Computed values

## NaSrDyWO6 (F-43m)
r2SCAN+rVV10 results
cell volume per atom: 14 Å^3/atom

## chalcopyrite ZnGeSb2 (I-42d)
DFT (PBEsol) results
cell volume per atom: 28 Å^3/atom

## Na3Pd4Ge4 (I-43m)
DFT (r2SCAN) results
cell volume per atom: 20 Å^3/atom

## Mg3WO6 (R-3)
r2SCAN+U results
cell volume per atom: 11 Å^3/atom

## InAs (indium monoarsenide) (P4_2/mnm)
r2SCAN+rVV10 results
cell volume per atom: 30 Å^3/atom
expt.: InAs (F-43m): volume 27.79 Å³/atom (diffraction)

## SbTeSe (C2/m)
r2SCAN+rVV10 results
cell volume per atom: 30 Å^3/atom

## Th3In2C (Cmmm)
DFT (r2SCAN) results
cell volume per atom: 26 Å^3/atom

## S4N2 (P42nm)
DFT (r2SCAN) results
cell volume per atom: 21 Å^3/atom

## Sc5S2 (C2/c)
DFT (r2SCAN) results
cell volume per atom: 20 Å^3/atom

## Na3Sr2TaO6 (Fddd)
PBE0 results
cell volume per atom: 14 Å^3/atom

## Hf(SO4)2 (hafnium disulfate) (Pnma)
DFT (r2SCAN) results
cell volume per atom: 12 Å^3/atom

## Y6Al3O (Cmc21)
DFT (r2SCAN) results
cell volume per atom: 26 Å^3/atom

## GdIr2Ga2 (P4/nmm)
DFT (r2SCAN) results
cell volume per atom: 18 Å^3/atom

## La2SnO5 (Pnma)
hybrid DFT (HSE06) results
cell volume per atom: 15 Å^3/atom

## InAlAs2 (R3m)
DFT (r2SCAN) results
cell volume per atom: 26 Å^3/atom

## Pd2Te (Cmc21)
DFT (r2SCAN) results
cell volume per atom: 19 Å^3/atom

## Bi3Te (Pmm2)
r2SCAN+rVV10 results
cell volume per atom: 34 Å^3/atom

## BaCd2O3 (Imm2)
DFT (r2SCAN) results
cell volume per atom: 16 Å^3/atom

## beta-Y2Si2O7 (C2/m)
DFT (r2SCAN) results
cell volume per atom: 13 Å^3/atom
expt.: volume 12.91 Å³/atom (100 K, diffraction)

## ScNiSn (Pnma)
DFT (r2SCAN) results
cell volume per atom: 18 Å^3/atom
expt.: volume 18.03 Å³/atom (diffraction)

## ScZrOsIr (F-43m)
DFT (r2SCAN) results
cell volume per atom: 17 Å^3/atom

## rutile zinc(II) fluoride
r2SCAN0 results
cell volume per atom: 11 Å^3/atom
expt.: volume 11.56 Å³/atom (293 K, diffraction)

## Co2TiGe (Fm-3m)
DFT (r2SCAN) results
cell volume per atom: 12 Å^3/atom

## Cd3V2O8 (cadmium orthovanadate) (Cmce)
hybrid DFT (HSE06) results
cell volume per atom: 13 Å^3/atom